First-principles data

Task: estimate the r2SCAN+rVV10 result for the (011) NiIrGe2 surface [P21/m, monoclinic] (spin-paired calculation).
Answer: surface energy 1.73 J/m2

Q: What does the study of adsorption in HSE06+D4 (starting from r2SCAN's structures) give for the (001) Nb3Cd surface [P4/nmm, tetragonal]?
A: The adsorption energy of O by HSE06+D4 is -0.15 eV.

Task: estimate the r2SCAN result for Pb3Ir4O14 [R-3m, rhombohedral].
Answer: calculated band gap 0.00 eV

Task: estimate the HSE06 result for Ba3PbSn4O12 [P4mm, tetragonal].
Answer: calculated band gap 2.63 eV

Q: What does r2SCAN give for the (112) HfZnSi surface [Pnma, orthorhombic]?
A: The work function is 4.32 eV.

Q: What does HSE06 give for ZrTiFeNiSb2 [R3m]?
A: The calculated least direct gap is 1.79 eV and the calculated band gap with spin-orbit coupling is 1.50 eV.

Task: estimate the r2SCAN result for the (010) CaYAlTiO6 surface [Pc, monoclinic].
Answer: ionization potential 6.45 eV

Task: estimate the r2SCAN+rVV10 result for In2Ga4S9 [P-4n2, tetragonal].
Answer: magnetic moment 0.00 μB/atom

Task: estimate the r2SCAN+rVV10 result for GdIn23As8Se24 [Cm, monoclinic].
Answer: formation energy -0.60 eV/atom

Q: What does PBEsol ΔSCF, scaled to measurement give for Li10SrLa4Al4SiO20 [Cm, monoclinic]?
A: The estimated energy of Ce³⁺'s lowest 4f-5d absorption is 3.22 eV.

Task: estimate the r2SCAN result for Y3AsS3 [I4132, cubic].
Answer: density 4.02 g/cm³, energy above competing phases 19 meV/atom and cohesive energy 5.66 eV/atom

Q: What does HSE06+TS (on r2SCAN+D4's structures) give for rhombohedral antimony telluride (scheme: MBD-FI, parts: layers)?
A: The exfoliation energy in HSE06+TS is 16.9 meV/Å².

Task: estimate the the study of a defect (r2SCAN, against HSE06's band edges) result for substitutional Ge on the As site in MgAlAsTe [Pca21, orthorhombic].
Answer: defect's formation energy in mid-gap, under the growth that favours it 0.57 eV

Task: estimate the r2SCAN result for CaCu5V2O12 [Pn-3, cubic].
Answer: bulk modulus 204 GPa

Q: What does SCAN give for orthorhombic LuAP?
A: The density is 8.42 g/cm³.
Experimentally, it has a density of 8.34 g/cm³ (perovskite, single crystal).

Task: estimate the r2SCAN result for NiHf31O64 [Cmm2, orthorhombic].
Answer: magnetic moment 0.00 μB/atom

Task: estimate the r2SCAN+U result for (H3O)PbFe5(HSO4)6(SO4)6 [P1, triclinic].
Answer: calculated band gap 2.06 eV

Q: What does r2SCAN+rVV10 give for SnSb6 [R-3m, rhombohedral]?
A: The formation energy is 0.04 eV/atom.

Q: What does r2SCAN give for the (110) surface of MgNi2Ga [Fm-3m] (no spin)?
A: The work function is 4.28 eV.

Task: estimate the r2SCAN result for TcGa2Al [P42/mnm, tetragonal].
Answer: volume 18.2 Å³/atom

Task: estimate the RPBE result for Ir24Zn24B [Pm] (slab: large) (remark: −0.71 eV on another face).
Answer: adsorption energy of OH by RPBE 0.18 eV

Q: What does r2SCAN give for La2Ru2Ga3 [P-1, triclinic] (remark: −0.88 eV on another face)?
A: The adsorption energy of H less that of CH3 by r2SCAN is -0.63 eV.

Task: estimate the r2SCAN result for Ti2SbN [Cmcm, orthorhombic].
Answer: magnetic moment 0.00 μB/atom

Q: What does r2SCAN give for the (111) surface of Lu12Zr10GeSiO42 [Cm]?
A: The surface energy is 1.31 J/m2.